Calculated properties

Crystal	Symmetry	Case	Theory	Remark	Result	experimental value
Ni-Pd compound Ni7Pd2	P-62m, hexagonal	-	LDA	-	theoretical band gap E_g 0.00 eV	-
Fe-Co-Ni compound Fe5CoNi	Cm, monoclinic	biaxial ε_∥ = -3%, (100) plane	PBEsol	-	V/N 10.8 Å³/atom	-
barium silver aluminum fluoride BaAgAlF6	P312, trigonal	-	AM05	-	theoretical smallest direct gap 3.214 eV	-
Co-Cu compound Co5Cu2	C2/m, monoclinic	-	SevenNet-0 (machine-learned potential)	-	lowest zone-center optical phonon frequency (negative if imaginary) 114.5 cm^-1	-
Ba3SrNb2O9	P-3m1	-	B3PW91	-	theoretical band gap E_g 4.75 eV	-
AgSbSeS	R3m	-	PBEsol	-	V/N 21.5 Å³/atom	-
ScPt2Hg	P4/mmm	-	PBEsol	doubtful: two programs disagree under PBEsol	refractive index at a wavelength of 193 nm 1.011	-
VTe2	P63mc	-	rev-vdW-DF2	-	heat of formation -0.30 eV/atom	-
PbSn2Mg2Te5	I4mm	+1% uniaxial strain along [110]	MACE-MPA-0 (machine-learned potential)	-	elastic strain energy 0.753 meV per atom; tension-positive uniaxial stress 0.763 GPa	-
InGaZnO4 (indium gallium zinc oxide)	R3m, rhombohedral	biaxial ε_∥ = +0.5%, (10-10) plane	PBEsol+D3	-	theoretical smallest direct gap 1.261 eV	unstrained InGaZnO4 (R-3m): band gap 3.27 eV (powder, optical gap)
HgGa2O2Se2	P1	-	PBEsol	-	G_H 20.97 GPa; E_VRH 55.09 GPa; isotropic Poisson ratio (VRH) 0.313; longitudinal wave velocity of the polycrystalline aggregate 3.476 km/s; transverse acoustic velocity v_T in polycrystalline form 1.812 km/s	-
NaYPo2	R-3m, rhombohedral	-	PET-MAD-S 1.6 (machine-learned potential)	-	C44 16.65 GPa; isotropic Poisson ratio (VRH) 0.228; longitudinal wave velocity of the polycrystalline aggregate 2.856 km/s; transverse acoustic velocity v_T in polycrystalline form 1.696 km/s; Debye characteristic temperature from elastic data 173.5 K	-
MnRhCoSi	F-43m	-3% biaxial strain in the (001) plane, other dimensions held	MACE-MPA-0 (machine-learned potential)	-	elastic strain energy 32.66 meV per atom; mean in-plane stress σ_∥ (positive = tensile) -15.06 GPa	-
2H-strontium nickelate	-	biaxial ε_∥ = +0.8%, (11-20) plane	AM05	doubtful	hole conductivity effective mass (directional harmonic mean) 3.210 mₑ	-
Ge4S2SeTe	R3m	R3m order with 40% unlike pairs	r2SCAN	-	V/N 23.4 Å³/atom	-
Na4MgSi2Se6	C2	-3% uniaxial strain along [100]	r2SCAN	-	theoretical band gap E_g 3.17 eV	unstrained Na4MgSi2Se6 (C2): band gap 2.85 eV (UV-vis-NIR diffuse reflectance)